Computed values

When Sr3V2O8 in C2/m is calculated with HSE, the calculated band gap is 5.37 eV. In experiments on Sr3V2O8 (R-3m), the band gap is 3.75 eV (powder, UV-vis diffuse reflectance).
We ran LDA on FeZn2Al6 in P-62m and found that its calculated band gap is 0.00 eV.
We ran r²SCAN on Ag2GeSTe2 in Cmc2_1 (+1.6% uniaxial strain along [100]) and found that its calculated band gap is 0.24 eV.
When ZrW2Se8 in P-3m1 is calculated with HSE06+D3(BJ), the calculated band gap is 0.83 eV.